First-principles data

Crystal	Symmetry	System	lab value	Method	Remark	Result
SiCN2	Pmn2_1, orthorhombic	+3% biaxial strain in the (001) plane	-	r2SCAN	-	volume 9.2 Å³ per atom
La2ZnGe (lanthanum zinc germanide)	Fm-3m, cubic	-	-	HISS+SOC	-	volume 26.4 Å³ per atom
Mg2SiO4	Cmc2_1, orthorhombic	+2.4% biaxial strain in the (001) plane, other dimensions held	unstrained Mg2SiO4 (forsterite, Pnma): band gap 7.8 eV	HSE12	-	calculated smallest direct gap 6.787 eV
2H-ZnSe	-	+0.5% uniaxial strain along [11-20]	unstrained ZnSe (zinc blende, F-43m): highest zone-centre phonon 205 cm⁻¹ (powder, 300 K, Raman scattering)	r2SCAN	without LO-TO splitting	highest zone-center phonon 213 cm⁻¹